In the lab, unstrained CdAs2O6 (P-31m) shows a volume of 10.91 Å³/atom (293 K, diffraction). We ran PET-OMAD-S (machine-learned potential) on CdAs2O6 (cadmium metaarsenate) [P-31m] ((0001) in-plane biaxial strain of +1%) and found that its V/N is 11 Å³/atom.

When CaV2F8 [I4/mmm] is calculated with PBE+U, the V/N is 12 Å³/atom.

When Ti2CrPt [Fm-3m] is calculated with DFT-PBEsol, the lowest ω_opt(Γ) (< 0 if imaginary) is 207.2 cm^-1.

When InB6P2Sb5 [R3m] is calculated with MACE-MPA-0 (machine-learned potential), the ΔEf is 0.3 eV atom⁻¹.

We ran PET-OMat-S (machine-learned potential) on w-boron nitride [P63mc] ((0001) in-plane biaxial strain of -0.75%) and found that its E_strained − E_unstrained is 2.443 meV/atom and its mean in-plane normal stress in the tension-positive convention is -8.563 GPa.

When IrPt3Si4 [Pm] (in the unit cell of IrNi3Si4) is calculated with DFT-PBE, the theoretical VBM–CBM gap is 0.0 eV.

We ran GW (G₀W₀@PBE) on GaAlN2 [P3m1] ((0001) in-plane biaxial strain of +2.4%) and found that its theoretical VBM–CBM gap is 3.9 eV.

We ran DFT (LDA) on IrCuAl [F-43m] and found that its lowest ω_opt(Γ) (< 0 if imaginary) is 193.1 cm^-1.

Experiment gives unstrained CoSe (NiAs type, P63/mmc) a density of 7.65 g/cm³. Experiment gives unstrained CoSe (freboldite, P63/mmc) a = 3.61, c = 5.28 Å. When CoSe (cobalt(II) selenide) [P63/mmc] (-1.2% axial strain in the [0001] direction) is calculated with DFT-PBEsol, the lattice parameter along the a axis is 3.562 Å, the cell length c is 5.042 Å, the density ρ is 8.265 g cm⁻³, the mean nearest-neighbour distance is 2.412 Å, the minimum first-shell distance around Co is 2.412 Å and the longest Co–X distance (X = first-shell neighbor) is 2.521 Å.

When HfZrSe2Te2 [P2/m] is calculated with rVV10, the V/N is 29 Å³/atom.

We ran SevenNet-l3i5 (machine-learned potential) on Hf3Nb3Al6C10 [P-3m1] and found that its V/N is 12 Å³/atom.

When BaSnTi2O6 [P4/mmm] is calculated with DFT-PBE (remark: doubtful: it includes the strain energy of another functional's geometry), the ΔEf is -2.6 eV atom⁻¹.